Computed values

Compound & Symmetry & System & Method & Remark & Result & lab value \\
\hline
Ga2Al3P5 & R3m, No. 160 & - & BLYP & - & mean electron effective mass 0.15 m_e & - \\
Cd4SSe2Te & Pm, No. 6 & +1% isotropic strain within the (001) plane & HSE06@PBE & - & calculated smallest direct gap 1.018 eV & - \\
rutile germanium(IV) oxide & - & - & GW (G0W0 from PBE) & - & calculated smallest direct gap 3.644 eV & band gap = 4.68 eV (rutile, 10 K, optical absorption) \\
trigonal tellurium & - & - & PBE+D3 & - & shear modulus (Hill average) 20.81 GPa; Young's modulus (Hill average) 51.01 GPa; elastic constant C11 47.24 GPa; elastic constant C12 11.34 GPa; elastic constant C13 26.16 GPa; elastic constant C33 74.04 GPa & shear modulus = 16.7 GPa (polycrystal, 298 K), Young's modulus = 39 GPa, C11 = 32.7 GPa (trigonal, single crystal), C12 = 9.1 GPa (single crystal), C13 = 25 GPa (trigonal, single crystal), C33 = 72.2 GPa (trigonal, single crystal) \\
NaTl-type LiGa & - & - & DFT (PBEsol) & - & formation energy -0.3 eV/atom & formation enthalpy = -69 kJ/mol (by direct reaction calorimetry) \\
SiGe5Sb8 & Pm, No. 6 & - & DFT-LDA & doubtful & density of states within about 0.4 eV of the Fermi level 0.371 states/eV per atom & - \\
Pb3HfSn2O9 & Cmmm, No. 65 & - & mBJ & - & mean electron effective mass 0.39 m_e & - \\
Hf3V2Se10 & P-3m1 & -3% biaxial strain in the (0001) plane & PBE+D3(BJ) & doubtful & net magnetic moment 0.1 μB/atom & - \\
HgIn2As2Br2 & C2, No. 5 & shear strain of +2.25% between the [001] and [010] directions & PW91 & - & mean electron effective mass 0.23 m_e & - \\
In4GaYN6 & Cm, No. 8 & - & optB88-vdW & doubtful: it includes the strain energy of another functional's geometry & formation energy -0.4 eV/atom & - \\
Sc3InAlN5 & R3m, No. 160 & - & DFT (PBE) & - & lattice constant a 3.178 Å; lattice constant c 38.51 Å; density 5.127 g/cm³; mean distance to the nearest neighbour 2.220 Å & - \\
Pb2HfTiO6 & P4/mmm, No. 123 & - & RPBE & - & calculated smallest direct gap 2.338 eV & - \\
Co3NiSi8 & Cmmm, No. 65 & uniaxial strain ε = -2% along [010] & DFT (PBEsol) & - & volume 12 Å³/atom & - \\
Al2NP & R3m, No. 160 & - & DFT-LDA & - & volume 15 Å³/atom & - \\
SnSeTe & - & isolated sheet, same cell size and shape as WSeTe & PET-OMat-S (machine-learned potential) & without LO-TO splitting & highest zone-center phonon frequency 169 cm-1 & - \\
Ba2YCu3O8 & P4/mmm & +0.75% biaxial strain in the (100) plane & r2SCAN meta-GGA & - & lattice constant c 11.52 Å; density 6.511 g/cm³; mean distance to the nearest neighbour 2.106 Å; shortest distance from Cu to its first shell of neighbours 1.930 Å; longest distance from Cu to its first shell of neighbours 2.013 Å; strain normal to the (100) plane -0.696 % & - \\
Mo2SSe2Te & P21/m, No. 11 & -1.2% isotropic strain within the (001) plane & r2SCAN+D3(BJ) & - & mean electron effective mass 0.61 m_e & - \\
KBiHf2O6 & Amm2, No. 38 & -1.5% isotropic strain within the (100) plane & DFT (PBEsol) & - & hole mass (harmonic mean over directions) 1.721 m_e; mean in-plane stress, positive in tension -4.668 GPa & - \\
TiZr3Se4Te4 & P3m1, No. 156 & - & PBE+D3(BJ) & - & density 6.280 g/cm³; mean distance to the nearest neighbour 2.730 Å; lattice constant a 3.747 Å; lattice constant c 24.95 Å; mean distance from the Zr site to its 6 nearest neighbours 2.746 Å & - \\
K2SrH2Br2 & P4/mmm, No. 123 & - & PBE+D3 & - & volume 32 Å³/atom & - \\
LiTaO3 & Cmcm & - & HSE06@PBE & - & calculated band gap 5.6 eV & LiTaO3 (R3c): band gap = 4.5 eV (UV absorption edge) \\
In3GaTe4 & P3m1 & - & MACE-MPA-0+D3(BJ) (machine-learned potential) & - & lowest optical phonon at the zone centre (negative if imaginary) 16.00 cm⁻¹ & - \\
AlP (aluminum monophosphide) & P63/mmc, No. 194 & at a pressure of 2 GPa & DFT (PBE) & doubtful & density of states within about 0.2 eV of the Fermi level 0.073 states/eV per atom & - \\
Sc3BSn & Pm-3m & - & DFT (PBE) & - & shear modulus (Hill average) 69.05 GPa; Young's modulus (Hill average) 162.4 GPa; elastic constant C11 194.8 GPa; elastic constant C12 27.78 GPa; elastic constant C44 60.80 GPa; Poisson's ratio (Hill average) 0.176 & - \\